First-principles data

- H2MnO2 [C2/m], Bi replacing Mn (Bi_Mn), on 1 of 6 sublattice sites: LDA+U (remark: doubtful: the moment doesn't fit the electron count, so bands are partly filled on this k-mesh) total spin moment ms of the cell 4.46 μ_B, maximum local spin moment 4.620 μ_B
- ZrSSe [P3m1], 2D form, 5L: HSE06@PBE (remark: doubtful) conduction band minimum below the vacuum level 4.7 eV
- LuInScAlO6 [R3]: PBEsol Debye temperature derived from elastic moduli 499.6 K
- NiFe [Pmma]: vdW-DF2 magnetization M 1.6 Bohr magnetons per atom; vs expt.: Fe0.5Ni0.5 (alloy, Fm-3m): saturation moment per atom 1.56 μB (single crystal, 300 K, disordered, volume magnetization)
- TaNbC [P3m1], (11-20) face, 4.7 Å thick film: PET-OMat-S (machine-learned potential) surface energy σ 3.1 J/m^2
- KMgBi [P4/nmm], (100) face, 9.7 Å thick film: HSE06@PBE conduction band minimum below the vacuum level 2.7 eV
- YAlSi [Cmcm]: MACE-MPA-0 (machine-learned potential) volume 20 Å³ per atom; vs expt.: volume 19.57 Å³/atom (diffraction)
- Ge5Si7 [P1], Al replacing Ge (Al_Ge) (site 5 of 5), on 1 of 10 sublattice sites: PBE a-axis lattice constant 3.952 angstrom, lattice constant b 6.840 angstrom, c-axis lattice parameter 10.52 angstrom, doped-site bond distance d_avg, averaged over the 4 nearest neighbours 2.446 angstrom, volume change per atom 0.591 %
- In2Al4Ga2As5N3 [Pm]: PBEsol volume 19 Å³ per atom
- GeBiSbTe4 [R3m], 2D form, 1L: r²SCAN (remark: doubtful: it includes the strain energy of another functional's geometry) E_f -0.1 eV/atom
- MoMnCo2P2 [Pmn2_1]: r²SCAN (remark: doubtful: it includes the strain energy of another functional's geometry) E_f -0.6 eV/atom
- fcc Ir [Fm-3m], (110) surface, 5.5 Å film: SevenNet-0 (machine-learned potential) surface energy σ 2.8 J/m^2
- L11 NiCu [R-3m], (10-10) face, 4.3 Å thick film: optB88-vdW (remark: doubtful: it includes the strain energy of another functional's geometry) surface energy σ 2.4 J/m^2
- zinc blende SiGe, (110) face, 7.9-Å-thick slab passivated with hydrogen: PW91 conduction band minimum below the vacuum level 3.4 eV
- rock salt TaC [Fm-3m], neutral C-site vacancy (V_C), 32-atom supercell: PBEsol average outward displacement of the defect's nearest neighbors 0.043 angstrom, greatest distance moved by any host atom 0.043 angstrom
- ScInAl2N4 [Imma], (110) face, 8.7 Å thick film: PBEsol mean NN distance 2.075 angstrom, distance between the top and bottom atomic planes of the slab 6.827 angstrom, shortest interatomic contact 1.979 angstrom
- HfZr2CN2 [P-3m1], B substituting for C, 1 in 4: PBEsol density of electronic states g(E) within roughly 0.4 eV on either side of the Fermi level 0.274 states/eV per atom
- epsilon-FeSi-type NiSi, (001) face, 6.7 Å thick film: PBE density of electronic states g(E) within roughly 0.2 eV on either side of the Fermi level 0.372 states/eV per atom
- Pt12Pd2Au [C2/m]: SevenNet-l3i5 (machine-learned potential) bulk elastic modulus 231 GPa
- InGaAsSb [Pmn2_1]: PBEsol0 (remark: doubtful: the step to a band edge, which was taken from another method's bands, may not hold here) calculated energy band gap 0.0 eV
- CoNiSi2 [Pmm2]: LDA magnetization M 0.1 Bohr magnetons per atom
- CoAl [R-3m], neutral Co-site vacancy (V_Co), 32-atom supercell: PBEsol average outward displacement of the defect's nearest neighbors 0.032 angstrom, greatest distance moved by any host atom 0.095 angstrom
- W2Re [Fmmm], (001) face, 19.9 Å thick film: PBE density of electronic states g(E) within roughly 0.2 eV on either side of the Fermi level 0.845 states/eV per atom
- In4Ga2Se5S, neutral Se-site vacancy (V_Se) (site 4 of 5) in a sheet, 36-atom supercell: HSE06@PBE calculated largest gap near EF 1.351 eV, calculated energy gap between occupied and unoccupied states 1.351 eV
- W5Mo [Cmmm], (010) surface, 6.7 Å film: optB88-vdW electron work function 5.1 eV
- Si3C [P-4m2], neutral O interstitial defect (O_i), 32-site supercell, μ_Si at the Si-rich limit: r²SCAN (remark: doubtful: it includes the strain energy of another functional's geometry) formation energy -2.5 eV
- rhombohedral As, (11-20) face, 13.3 Å thick film: PBE electron work function 4.8 eV; vs expt.: As (R-3m): work function 3.75 eV (photoelectric)
- In2AlAs2Sb [Imm2], (010) face, 8.6 Å thick film: LDA conduction band minimum below the vacuum level 4.2 eV
- GeCSi6 [Cm]: PBE density of electronic states g(E) within roughly 0.4 eV on either side of the Fermi level 0.053 states/eV per atom
- TiPBr [Pmmn], sheet, 2 layers: PBE+D3(BJ) mean NN distance 2.476 angstrom, distance between the outermost atomic planes 13.18 angstrom, mean interlayer d-spacing 7.649 angstrom
- Al2GaP2As [P3m1], (11-20) face, 5.9 Å thick film: r²SCAN valence band maximum below the vacuum level 5.7 eV
- Pb2ZrTiO6 [Fm-3m]: PBE (remark: doubtful) CBM effective mass 0.73 m_e